According to DFT-HSE06, Al$_{10}$As$_8$BiP [P$\bar{4}$] has a computed band gap of 1.79 eV. At the DFT-HSE06 level, MgAsTe$_2$Br [C2/m] shows a computed band gap of 1.29 eV. According to DFT-PBEsol, Ag$_2$Sn$_3$SiAs$_6$ [P1] has a computed band gap of 0.00 eV. According to HSE06+D3(BJ), a 2D slab of Zr$_3$NbTe$_8$ [R$\bar{3}$m] (1-layer-thick film) has a computed band gap of 0.00 eV. According to HSE03, the (100) surface of Pd6ZnSi [I4/mmm] (8.1 Å film) has a computed band gap of 0.00 eV. According to DFT-HSE06, a film, in (10$\bar{1}$0) orientation, of Ti$_6$NiAs$_2$ (roughly 12 angstroms thick, using the ordered phase's crystallographic axes, outermost titanium atoms replaced by zirconium) has a computed band gap of 0.00 eV. At the DFT-HSE06 level, Mg$_2$Cd$_3$Te$_5$(100) surface [Imm2] (6.9 Å thick) shows a computed band gap of 2.66 eV. Measurements on Cd0.6Mg0.4Te (alloy, F-43m) find a band gap of 2.35 eV (film, 5 K). At the DFT-HSE06 level, V$_2$MoPd [P4/mmm] shows a computed band gap of 0.00 eV. At the DFT-HSE06 level, SrO$_3$(100) surface [Aea2] (8.8 Å thick) shows a computed band gap of 4.30 eV. At the DFT-PBEsol level, ZrTiAs$_2$(11$\bar{2}$0) surface [R3m] (7.3 Å thick) shows a computed band gap of 0.00 eV. At the DFT-HSE06 level, RbMgCrBr$_6$(11$\bar{2}$0) surface [P312] (13.3 Å thick) shows a computed band gap of 2.49 eV. According to DFT-HSE06, Hf$_2$TaIr(110) surface [P4/mmm] (6.9 Å thick) has a computed band gap of 0.00 eV. According to DFT-HSE06, Ta$_2$AuAl [I4/mmm] has a computed band gap of 0.00 eV. At the GLLB-SC level, tetragonal SnTiO$_3$ shows a computed band gap of 1.99 eV. In experiments on SnTiO3 (R-3), the band gap is 1.82 eV (powder, diffuse reflectance). According to HSEsol, BaScAgSe$_3$ [P2$_1$/m] has a computed band gap of 1.42 eV. At the DFT-r2SCAN level, Mn$_2$Co$_3$Al(010) surface [Cmmm] (5.9 Å thick) shows a computed band gap of 0.00 eV.